formula, space group, case, theory, calculated smallest direct gap [eV], measured
F₄SrZn, P4/mmm, -, PBE+D3(BJ), 4.264, -
CdSSeZn, Pmm2, -3% biaxial strain in the (001) plane, PBE0+D4, 2.504, "Cd0.5Zn0.5S0.5Se0.5 (wurtzite, P63mc): band gap = 2.43 eV (film, 300 K, optical transmission)"
K₆Te₄Zn, P6₃mc, -2% biaxial strain in the (0001) plane, HSE06@PBE, 2.428, -
α-PbO2-type magnesium hydride, -, -, WC, 3.593, -